pyrite-type MgO2, -4.5% biaxial strain in the (001) plane, other dimensions held | HSE06 | calculated band gap: 6.84 eV [measured: MgO2 (Pa-3): optical gap 4.41 eV (nanostructure, UV-Vis absorption)]
Mg2Cd3S3Te2 (space group R3m), -1.6% uniaxial strain along [11-20] | HSE06 (remark: without LO-TO splitting) | highest zone-center phonon: 370 cm-1
Sr2Cu3Ge (space group R-3m) | rMS-RPBEl | calculated band gap: 0.00 eV
Ta2NbRu (space group P4/mmm), -2.25% biaxial strain in the (100) plane | rev-vdW-DF2 | volume: 16.2 Å³/atom
Ba2GeO4 (space group I4/mmm) | mBJ | calculated smallest direct gap: 4.478 eV
CaCoPH (space group R-3m) | PBEsol | density of states within about 0.2 eV of the Fermi level: 0.724 states/eV per atom | shear modulus (Hill average): 30.44 GPa | Young's modulus (Hill average): 82.38 GPa | elastic constant C11: 141.2 GPa | elastic constant C12: 109.1 GPa | elastic constant C13: 46.23 GPa
MgIn2SeSTe2 (space group P1) | r²SCAN | density: 4.631 g/cm³ | mean distance to the nearest neighbour: 2.590 Å | lattice constant a: 6.059 Å | lattice constant b: 6.209 Å | lattice constant c: 7.283 Å | mean distance from Se to its 3 nearest neighbours: 2.622 Å
Ga2SbAs (space group Cm) | HSE06 | formation energy: -0.22 eV/atom
Y2AuAg3 (space group P4mm) | r²SCAN | density: 9.143 g/cm³ | mean distance to the nearest neighbour: 2.991 Å | lattice constant a: 3.726 Å | lattice constant c: 9.136 Å | mean distance from the Y site to its 10 nearest neighbours: 3.048 Å
hexagonal delafossite ScCuO2, -1% uniaxial strain along [0001] | r²SCAN | lowest optical phonon at the zone centre (negative if imaginary): 46.91 cm⁻¹ | mean electronic relative permittivity: 5.508 | long-wavelength refractive index (mean over directions): 2.347 | birefringence (extraordinary less ordinary index): -0.196
LaAgPt2Al2 (space group Cccm) | PBEsol+SOC (remark: doubtful: it includes the strain energy of another functional's geometry) | energy of mixing from LaAg3Al2 and LaPt3Al2 in the P6/mmm structure: 25.40 meV/atom
SrAu5 (space group F-43m) | optB88-vdW | lowest optical phonon at the zone centre (negative if imaginary): 40.90 cm⁻¹
HfSSe (space group P3m1) | DD-RSH-CAM | calculated smallest direct gap: 1.896 eV
VMo2S5Se (space group P3m1), on the lattice of WMo2S5Se | HISS | magnetic moment: 0.11 μB/atom
alpha′-Ag3In (space group Pm-3m) | r²SCAN | lattice constant a: 4.188 Å | density: 9.912 g/cm³ | mean distance to the nearest neighbour: 2.961 Å | mean distance from Ag to its 12 nearest neighbours: 2.961 Å [measured: a = 4.144 Å (diffraction)]
Hf3Mo2WN6 (space group R32) | BEEF-vdW | density of states within about 0.4 eV of the Fermi level: 0.439 states/eV per atom